First-principles data

At the PBEsol level, the Y₂CSe (112̄0) surface (space group No. 166) (t_film = 5.6 Å) shows a work function of 3.10 eV.
At the r2SCAN level, the Ga₃Ta₂ (100) surface (space group No. 83) (t_film = 15.8 Å) shows a work function of 3.98 eV.
At the PBE level, the GaHf₂Si (100) surface (space group No. 31) (t_film = 7.4 Å) shows a work function of 4.03 eV.
According to PBEsol, a (10-10) film of Ta2NbN3 (about 9 Å thick (on the ordered crystal's own axes), with C for the outermost N) has a work function of 4.69 eV.
According to LDA, the neutral Ga_Se defect in a sheet of Ga₂SeS (simulation box of 32 atoms) (remark: doubtful) has a work function of 5.37 eV.
At the PBE level, the NiPdSi₂ (010) surface (space group No. 26) (t_film = 5.9 Å) shows a work function of 4.25 eV.
According to RPBE, the rocksalt LaTe (001) surface (t_film = 16.2 Å) has a work function of 2.90 eV.
According to PBEsol, the (110) surface of Ni (space group Fm-3m) (13.5 Å film) has a work function of 4.59 eV. In experiments on the (110) surface of Ni (Fm-3m), the work function is 5.04 eV (fcc, single crystal, (110) face, photoemission).
According to PBE, a slab cut parallel to the (101̄0) plane of AlGa (~8 Å slab cut parallel to the {211} planes of the cubic parent structure) has a work function of 4.13 eV.
At the PBE level, the Sn₂CuAu (101̄0) surface (space group No. 164) (t_film = 11.2 Å) shows a work function of 4.30 eV.
At the HSE03 level, the B₂PSb (112̄0) surface (space group No. 156) (t_film = 5.2 Å) shows a work function of 5.47 eV.
According to PBEsol, the (110) surface of MnCoB4 (space group Pmm2) (9.4 Å film) (remark: doubtful) has a work function of 5.27 eV.
At the PBE level, the TiS (112̄0) surface (space group No. 187) (t_film = 8.2 Å) shows a work function of 3.69 eV.
At the PBEsol level, the TaSiAs (100) surface (space group No. 129) (t_film = 5.2 Å) shows a work function of 4.70 eV.
According to PBE, the (110) surface of B2 CoFe (space group Pm-3m) (10.1 Å film) has a work function of 4.84 eV.
According to PBE, a (110) film of MgPd (about 9 Å thick) has a work function of 4.05 eV.
At the PBE level, the Al₆ZrHf (100) surface (space group No. 107) (t_film = 9.9 Å) shows a work function of 4.42 eV.
At the PBE level, the Ti₂Hf (110) surface (space group No. 12) (t_film = 8.6 Å) shows a work function of 3.38 eV.
At the RPBE level, the Al₂RuCo (110) surface (space group No. 123) (t_film = 10.3 Å) shows a work function of 4.66 eV.
At the PBEsol level, a slab cut parallel to the (111) plane of NiSi₂ (approximately 9 Å thick) shows a work function of 4.53 eV.
At the RPBE+D3 level, the fcc Al (111) surface (t_film = 6.9 Å) shows a work function of 3.81 eV. Experimentally, it has a work function of 4.25 eV (fcc, (111) face).
At the vdW-DF-cx level, the Sn₃Rb (0001) surface (space group No. 194) (t_film = 8.1 Å) shows a work function of 1.90 eV.
At the PBE level, the (110) surface of orthorhombic Sr2Ge (space group Pnma) (8.8 Å film) shows a work function of 2.62 eV.
According to r2SCAN, the 4H-Ag (0001) surface (t_film = 16.9 Å) has a work function of 4.36 eV. As measured, Ag (phase not stated) has a work function of 4.46 eV (average over surfaces).